Calculated properties

## Zr3CN2 in P-62m
r2SCAN+D3(BJ)-ATM results
electronic DOS in a window of about ±0.2 eV centered on the Fermi energy: 0.539 states/eV per atom

## LaPt₃Al₂ in P6/mmm, No. 191
PET-OMat-S (machine-learned potential) results
E_f: -1.11 eV per atom

## xenotime yttrium orthophosphate in I4₁/amd, No. 141
DFT-PBEsol results
elastic stiffness constant C44: 74.13 GPa
Poisson's ratio from the Hill-averaged bulk and shear moduli: 0.310
polycrystalline longitudinal sound velocity: 7.351 km s⁻¹
shear sound speed (polycrystalline): 3.860 km s⁻¹
ΘD (elastic): 563.6 K

## Cs₂Cd₂SSe₂ in C2/m, No. 12, +1% biaxial strain in the (100) plane
SevenNet-0+D3(BJ) (machine-learned potential) results
lowest q = 0 optical phonon frequency ν_opt (minus sign if imaginary): 33.52 1/cm

## TiAg3S4 in P-43m
SCAN results
electronic DOS in a window of about ±0.2 eV centered on the Fermi energy: 0.596 states/eV per atom

## GeBiTe₃ in R3̄, No. 148
rVV10 results
incompressibility: 27 GPa

## CsInF₂Cl₂ in P4/mmm, No. 123
DFT-PBEsol results
conduction-band effective mass: 0.38 m₀

## rutile stannic oxide in P4₂/mnm, No. 136, -1% biaxial strain in the (110) plane
DFT-PBEsol results
cell volume per atom: 12.0 Å^3/atom
measured: unstrained SnO2 (P42/mnm): volume = 11.92 Å³/atom (diffraction)

## Sr₂MgZn in Cmmm, No. 65
DFT-HSE06 results
cell volume per atom: 33.8 Å^3/atom

## Mg₃SSe₂ in Immm, No. 71, at 2.5 GPa
MVS results
computed minimum direct band gap: 3.222 eV

## Rh4Sn3Pb5 in P-43m
LAK results
E_f: -0.11 eV per atom

## Lu₄Ir₂AgAuC₂ in I4/mmm, No. 139, +3.38% shear strain between [100] and [001]
DFT-PBEsol results
remark: without LO-TO splitting
ω_max(Γ): 1005 1/cm

## CsLaTl2I6 in R3
DFT-PBEsol results
computed minimum direct band gap: 2.662 eV

## CrIrSe in Cmcm
rVV10 results
lowest q = 0 optical phonon frequency ν_opt (minus sign if imaginary): 81.67 1/cm

## NbVO₅ in P4/nmm, No. 129, at 9 GPa
CHGNet 0.3.0 (machine-learned potential) results
cell volume per atom: 12.9 Å^3/atom

## LaPtI in P3̄m1, No. 164, +0.75% biaxial strain in the (0001) plane
rev-vdW-DF2 results
remark: without LO-TO splitting
ω_max(Γ): 165 1/cm